Calculated properties

According to TPSS, ordered Na0.5Li1.5CO3 (space group C2/m) (pressure: 12 GPa) has an electron band mass of 1.74 mₑ.
According to GFN1-xTB (tight binding), alpha-Si3N4 (space group P31c) (-1.5% uniaxial strain along [11-20]) has a volume per atom of 11.4 Å³ per atom. When unstrained Si3N4 (P31c) is measured, the volume is 10.49 Å³/atom (diffraction).
According to PET-OMat-S (machine-learned potential), wurtzite InSb (space group P63mc) (+3.6% uniaxial strain along [11-20]) has an elastic strain energy of 6.864 meV per atom and an applied uniaxial stress (σ > 0 for tension) of 1.672 GPa.
According to DFT (PBE), InAlAsBi (space group R3m) (on the lattice of InAlAsSb) (remark: without LO-TO splitting) has a maximum zone-center phonon frequency (no LO-TO splitting) of 347 1/cm.
According to DFT (PBEsol), LuTaO4 (space group P-4m2) (at 1.5 GPa) has an a of 3.521 Å, a c-axis length of 5.207 Å, a ρ of 10.80 g/cm3, a ⟨d_NN⟩ of 2.066 Å, a smallest first-neighbour distance of oxygen of 2.011 Å and a maximum first-shell bond length around oxygen of 2.530 Å. When LuTaO4 (phase not stated) at ambient pressure is measured, the density is 9.75 g/cm³.
According to DFT (r2SCAN), Hf4CN3 (space group C2/m) (initial space group C2/m, form 2) has a formation energy from the elements of -1.84 eV per atom.
According to DFT (r2SCAN), ordered Hf0.5Zr0.25Ti0.25O2 (space group P-42m) ((001) plane strained biaxially by +1.2%) has an average in-plane normal stress (+ tensile, − compressive) of 5.390 GPa.
According to DFT (PBEsol), OsSbSe (space group P21/c) (remark: doubtful) has an electron band mass of 0.61 mₑ.
According to revPBE, CaPbAl4S8 (space group P422) has an electron band mass of 2.92 mₑ.
According to DFT (r2SCAN), ZrCuSiAs (space group P4/nmm) ((001) plane strained biaxially by +2%) has a volume per atom of 16.5 Å³ per atom.
At the hybrid DFT (HSE06) level, a 2D sheet of CrNiBr6 shows a highest spin magnetic moment among all atomic sites of 3.039 Bohr magnetons.
At the GFN1-xTB (tight binding) level, ordered Ge0.25Si0.75C (space group Cm) (strained +4.5% in shear between [001] and [010]) shows an elastic strain energy of 9.519 meV per atom and a tangential stress of 5.869 GPa.